First-principles data

Formula; Space group; System; Method; Remark; Result; measured
Mg3ZnInGa7Te16; P-4; -; HSE; -; computed energy gap 1.96 eV; -
Li3BaCaPN4; P-1; -; r²SCAN; -; "ρ 3.96 g/cc; E_hull (compound itself excluded from the hull) -21 meV per atom; cohesive energy Ec 4.14 eV/atom"; -
AgVOF4; P21/c; -; r²SCAN; -; K0 27 GPa; -
Sr2Pb2TeSe3; I4/mmm; -; r²SCAN+rVV10; -; "ρ 6.35 g/cc; E_hull (compound itself excluded from the hull) 34 meV per atom; cohesive energy Ec 4.04 eV/atom"; -
InGa3O6; P-1; -; HSE; -; "computed direct band gap 3.78 eV; computed E_gap with SO coupling 3.76 eV; ρ 6.12 g/cc; E_hull (compound itself excluded from the hull) 12 meV per atom"; "(In0.25Ga0.75)2O3 (alloy): band gap 4.55 eV (PLD film); In0.5Ga1.5O3 (alloy, monoclinic beta-Ga2O3 type (dominant), C2/m): band gap 4.55 eV (film)"
YMgSn; I4/mmm; -; r²SCAN; -; K0 62 GPa; -
KHTe2O6F2; P1; -; HSE; -; computed energy gap 4.48 eV; -
KZn4P3; R-3m; -; r²SCAN; -; heat of formation -0.41 eV/atom; -
CsSi3BP4; P21/m; -; vdW-DF-cx; -; "ρ 2.82 g/cc; E_hull (compound itself excluded from the hull) 46 meV per atom"; -
Rb15Ag8Tb8CuCl48; Fmm2; -; r²SCAN+rVV10; -; atomic volume 29.4 A^3/atom; -
W8O25; P-4; -; r²SCAN; the magnetic order is undecided; "maximum local magnetic moment 0.57 μB; saturation magnetic polarisation Js 0.02 T; energy change from FM to the most stable non-FM ordering 0.0 meV per magnetic atom"; -
Ta3C2; P63/mmc; -; r²SCAN; -; atomic volume 12.7 A^3/atom; -
NbBe2C2; P-3m1; -; r²SCAN; -; K0 252 GPa; -
Ru5ZnAl7; P-1; -; r²SCAN; -; net spin moment 0.00 Bohr magnetons per atom; -
rock-salt magnesium telluride(100); -; -; r²SCAN+rVV10; -; γ_surf 0.41 J/m^2; -
NiPtGe; P4/nmm; -; r²SCAN; -; net spin moment 0.00 Bohr magnetons per atom; -
Cd2GeS4; I-4; (213) surface; r²SCAN; -; γ_surf 0.56 J/m^2; -
CuGeSbTe; P-421m; -; r²SCAN+rVV10; -; net spin moment 0.00 Bohr magnetons per atom; -
Ca5CdWO6F6; P1; -; r²SCAN; -; "shear modulus 47 GPa; Young's modulus of elasticity 123 GPa"; -
CuMnS2; Pna21; -; r²SCAN; -; computed energy gap 0.00 eV; -
Be24C9N4; I4/mmm; -; r²SCAN; -; "ρ 2.33 g/cc; E_hull (compound itself excluded from the hull) 36 meV per atom; cohesive energy Ec 5.32 eV/atom"; -
RbSm3Hf4Sb2Te2O24; P-3; -; r²SCAN; -; atomic volume 14.6 A^3/atom; -
MgZnTaN3; Cc; -; r²SCAN+U, scaled to measurement; -; Mn²⁺ luminescence energy from r2SCAN+U 1.59 eV; -
Ho2ZrRu2Si3; Cmcm; -; r²SCAN; -; K0 132 GPa; -